DFT results

compound	space group	case	observed	method	remark	result
CaZrO₃ with the perovskite structure	-	Pnma (No. 62), unstressed, pseudo-cubic axes ordered a ≤ b ≤ c	-	r2SCAN+rVV10	-	lattice parameter a 3.995 Å; unit-cell edge length b 4.003 Å; cell length c 4.003 Å; formula unit volume Vfu 63.97 Å³
NaCl-type MgO with 2 Be substituted for Mg per 16 formula units	-	lowest arrangement found, stress-free, space group Cc, pseudocubic axes a ≤ b ≤ c	-	r2SCAN+rVV10	not checked against measurements	lattice parameter a 4.154 Å; unit-cell edge length b 4.166 Å; cell length c 4.191 Å; formula unit volume Vfu 18.13 Å³; greatest deviation of any interaxial angle from 90° 0.5 degrees
wurtzite Al0.67Sc0.33N with Ga on 50% of the cation sites	-	stress-free, one quasi-random Ga24Sc16Al8N48 cell	-	DFT-HSE06	not checked against measurements	lattice parameter a 3.291 Å; c-axis length 5.162 Å
hexagonal AlN (layered, sheets fixed flat) with an average Sc cation-site occupancy of 25% and the dopants in successively filled adjacent layers perpendicular to c	-	no applied stress or strain, modeled with an Al₃₆Sc₁₂N₄₈ cell	-	DFT-r2SCAN	-	lattice parameter a 3.436 Å; c-axis length 4.192 Å
polar orthorhombic (Pca2_1) ZrO₂, Y on 6.25% of cation sites, compensating O vacancies on 1.56% of O sites, uncompensated O vacancies on 1.56% of O sites	-	zero pressure, one Zr₃₀Y₂O₆₂ SQS	-	DFT-PBEsol	not checked against measurements	lattice parameter a 5.260 Å; cell parameter b 5.063 Å; c-axis length 5.093 Å
180° domain wall parallel to (101̄0) in Zn₀.₉₁₇Cd₀.₀₈₃O (wurtzite, P6_3mc)	-	zigzag IDB* wall, 1 random configuration, cell size 216 sites	-	r2SCAN+rVV10	-	a (single domain) 3.255 Å; unit-cell edge c of a single domain 5.239 Å
wurtzite Al0.75Sc0.25N with La on 16.7% of the cation sites	-	(0001) film at +3% biaxial strain, one quasi-random Al28Sc12La8N48 cell	-	r2SCAN+rVV10	not checked against measurements	lattice parameter a 3.465 Å; c-axis length 5.020 Å
Sr/Ti co-substituted wurtzite GaN with cation-site fractions of 12.5% Sr and 12.5% Ti	-	zero pressure, one Ga₃₆Sr₆Ti₆N₄₈ SQS	-	DFT (LDA)	not checked against measurements	lattice parameter a 3.266 Å; c-axis length 5.227 Å
defective BaTiO₃ in the perovskite structure with 2 H_int and 1 barium vacancy per 8-formula-unit cell	-	lowest-energy configuration found, zero stress, space group P1, pseudocubic axes with a ≤ b ≤ c	-	DFT-PBEsol	not checked against measurements	lattice parameter a 3.942 Å; unit-cell edge length b 4.009 Å; cell length c 4.027 Å; formula unit volume Vfu 63.64 Å³; mean interoctahedral B–X–B bond angle 171.4 degrees; greatest deviation of any interaxial angle from 90° 0.2 degrees
Y-doped layered hexagonal Al₀.₇₅Sc₀.₂₅N (8.33% of cation sites, layers held flat)	-	epitaxially strained to the (0001) plane of the wurtzite phase at +3% biaxial strain, single Al₃₂Sc₁₂Y₄N₄₈ SQS	-	DFT-r2SCAN	not checked against measurements	lattice parameter a 3.385 Å; c-axis length 4.440 Å
wurtzite GaN containing 25 at.% boron relative to total cations	-	zero pressure, one Ga₃₆B₁₂N₄₈ SQS	-	DFT-PBEsol	not checked against measurements	lattice parameter a 3.022 Å; c-axis length 4.969 Å
wurtzite GaN containing 50 at.% yttrium relative to total cations	-	zero pressure, one Ga₂₄Y₂₄N₄₈ SQS	-	DFT-r2SCAN	not checked against measurements	lattice parameter a 3.575 Å; c-axis length 5.221 Å
moly disilicide (MoSi₂)	I4/mmm, #139	in the C11b form	a = 3.2, c = 7.85 Å (tetragonal)	DFT-PBEsol	-	lattice parameter a 3.192 Å; unit cell dimension c 7.824 Å
Nb	Im-3m	-	a = 3.301 Å (cubic)	RPBE	-	lattice parameter a 3.329 Å
Si-doped rutile TiO₂ (1 Si replacing Ti in 8 formula units)	-	(110) thin film at an equibiaxial strain of 0%, C2/m phase, axes of the rutile prototype with a ≤ b	-	DFT-PBEsol	not checked against measurements; for one orientation of the dopants	lattice parameter a 4.551 Å; unit-cell edge length b 4.551 Å; cell length c 2.913 Å; formula unit volume Vfu 30.16 Å³; greatest deviation of any interaxial angle from 90° 0.3 degrees
polar orthorhombic (Pca21) HfO₂ with Si on 6.25% of the cation sites	-	film orientation (111), -2% biaxial strain, Hf₃₀Si₂O₆₄ simulation cell, one quasi-random structure	-	DFT (LDA)	not checked against measurements	lattice parameter a 5.179 Å; cell parameter b 4.907 Å; c-axis length 4.937 Å
wurtzite ZnO with Mg on 33.3% of the cation sites	-	(0001) film at +3% biaxial strain, one quasi-random Zn32Mg16O48 cell	-	DFT-PBEsol	not checked against measurements	lattice parameter a 3.342 Å; c-axis length 4.984 Å
hafnium mononitride (HfN)	Fm3̄m, #225	-	a = 4.521 Å (rocksalt, diffraction)	DFT-PBEsol	-	lattice parameter a 4.504 Å
Gd-doped layered hexagonal Al₀.₇₅Sc₀.₂₅N (16.7% of cation sites, layers held flat)	-	zero pressure, one Al₂₈Sc₁₂Gd₈N₄₈ SQS	-	DFT (LDA)	not checked against measurements	lattice parameter a 3.493 Å; c-axis length 4.412 Å
wurtzite GaN containing 8.33 at.% gadolinium relative to total cations	-	zero pressure, one Ga₄₄Gd₄N₄₈ SQS	-	r2SCAN+rVV10	not checked against measurements	lattice parameter a 3.235 Å; c-axis length 5.220 Å
layered hexagonal (held flat) Ga0.75Sc0.25N with Gd on 8.33% of the cation sites	-	stress-free, one quasi-random Ga32Sc12Gd4N48 cell	-	DFT (LDA)	not checked against measurements	lattice parameter a 3.450 Å; c-axis length 4.567 Å
vacancy-compensated Dy-doped Pca2₁ Hf₀.₅Zr₀.₅O₂, Dy on 18.8% of cation sites and vacancies on 4.69% of O sites	-	zero pressure, one Hf₁₃Zr₁₃Dy₆O₆₁ SQS	-	DFT-r2SCAN	not checked against measurements; the polar phase is strongly distorted; a more distorted form of the stress-free polar phase is lower	lattice parameter a 5.259 Å; cell parameter b 5.142 Å; c-axis length 5.153 Å
wurtzite AlN with Mg on 12.5% of the cation sites and Hf on 12.5% of the cation sites, with the dopants confined to every second basal plane	-	stress-free, Al36Mg6Hf6N48 cell	-	r2SCAN+rVV10	not checked against measurements	lattice parameter a 3.194 Å; c-axis length 5.058 Å
Sc-doped layered hexagonal AlN (33.3% of cation sites, layers held flat)	-	epitaxially strained to the (0001) plane of the wurtzite phase at -1% biaxial strain, single Al₃₂Sc₁₆N₄₈ SQS	-	DFT (LDA)	not checked against measurements	lattice parameter a 3.213 Å; c-axis length 4.446 Å